Calculated properties

crystal  symmetry  system  method  result  measured
disodium oxide  Pnma, orthorhombic  +3% [100] uniaxial strain  r2SCAN meta-GGA  V/N 13.1 Å³/atom  unstrained Na2O (Fm-3m): volume = 14.25 Å³/atom (diffraction)
HfSnO4  Cmmm, orthorhombic  +1% [001] uniaxial strain  vdW-DF  lowest q = 0 optical phonon frequency ν_opt (minus sign if imaginary) 108.8 cm⁻¹  -
CaZn5  P6/mmm  -  DFT-LDA  V/N 15.9 Å³/atom  -
YScAl2O6  P2_1/c, monoclinic  under 2.5 GPa pressure  DFT (PBEsol)  electron effective mass m* 0.47 m_0  -